GGA-PBEsol run on Sc₂FeAl₄Sn₂ (I4/mmm) finished: V/N = 18.5 Å³/atom
r²SCAN run on C15 LaNi₂ (Fd-3m) finished: V/N = 16.3 Å³/atom; vs observed: volume 15.86 Å³/atom (diffraction)
r²SCAN run on rock-salt CdS (Fm-3m), +3.6% biaxial strain in the (111) plane finished: V/N = 21.1 Å³/atom; vs observed: unstrained CdS (F-43m): volume 24.81 Å³/atom (diffraction)
SevenNet-l3i5 (machine-learned potential) run on CaS2O7 (P-1) finished: V/N = 17.5 Å³/atom
HSE run on WCu₃Al₂ (P6₃/mmc) finished: V/N = 13.4 Å³/atom
SOGGA run on RbAg₃F₆ (Cmmm) finished: V/N = 16.6 Å³/atom
mBEEF run on Mo₂PtCo₅ (Amm2) finished: V/N = 11.9 Å³/atom
r²SCAN run on K2PbCl4 (C2/m), -1.6% biaxial strain in the (001) plane finished: V/N = 30.7 Å³/atom
r²SCAN run on Ba6SSe3Te2 (C2/m) finished: V/N = 38.5 Å³/atom
optPBE-vdW run on TeP₂O₆F₂ (P-3), +1% isotropic strain within the (0001) plane finished: V/N = 14.7 Å³/atom
MACE-MPA-0 (machine-learned potential) run on KLi₂LaBr₆ (R3) finished: V/N = 31.5 Å³/atom
SOGGA run on BaSrIn₂ (R3m) finished: V/N = 36.6 Å³/atom
HSE run on Tl₂Cu₂ZrSe₄ (C2/m), -1% isotropic strain within the (001) plane finished: V/N = 23.6 Å³/atom
GGA-PBEsol run on InGa₆Sb₇ (R3m) finished: V/N = 29.5 Å³/atom
GFN1-xTB (tight binding) run on B₅AlN₄P₂ (R3), +0.5% isotropic strain within the (0001) plane finished: V/N = 9.2 Å³/atom
PET-OMat-S (machine-learned potential) run on Co₂PdSi₂ (P3m1) finished: V/N = 13.7 Å³/atom
GGA-PBEsol run on Sr₄Hg₅La (P4/mmm) finished: V/N = 29.7 Å³/atom
HSEsol run on Zr₆C (P-31m) finished: V/N = 20.7 Å³/atom
HSE run on Rh₃AgCu₂Al₂ (Pmmm), +1.6% uniaxial deformation along [010] finished: V/N = 13.5 Å³/atom
PET-OMat-S (machine-learned potential) run on FeNi₃S₄ (P-43m) finished: V/N = 16.9 Å³/atom
r²SCAN run on Ba₃Sb₂Si₂ (Immm) finished: V/N = 34.6 Å³/atom
r²SCAN run on Au₅In₂Sb₂ (P-3m1) finished: V/N = 22.7 Å³/atom
GGA-PBEsol run on SiGe₃N₄O₂ (P1), +4.5% isotropic strain within the (001) plane finished: V/N = 14.2 Å³/atom
optPBE-vdW run on Ge₉Sn (I-4), -1.6% isotropic strain within the (001) plane finished: V/N = 24.7 Å³/atom
r2SCAN-L run on Ni2Ir4GaAl (P4/mmm) (remark: doubtful) finished: V/N = 13.4 Å³/atom
rev-vdW-DF2 run on PN₉ (R-3) finished: V/N = 15.2 Å³/atom
r²SCAN run on Sc₂OsPd (P4/mmm) finished: V/N = 17.1 Å³/atom
HSE run on Mg2ZnHgSe4 (Cm), -1% uniaxial strain along [100] finished: V/N = 26.1 Å³/atom
r²SCAN run on AgCu₂TiSe₄ (I-42m) finished: V/N = 22.9 Å³/atom
BEEF-vdW run on PtLi8 (I4/mmm) finished: V/N = 16.8 Å³/atom
rev-vdW-DF2 run on Tl₂O₂ClBr (Pmm2) finished: V/N = 22.5 Å³/atom
GGA-PBEsol run on FeNiSe₂ (Pnnm) finished: V/N = 14.7 Å³/atom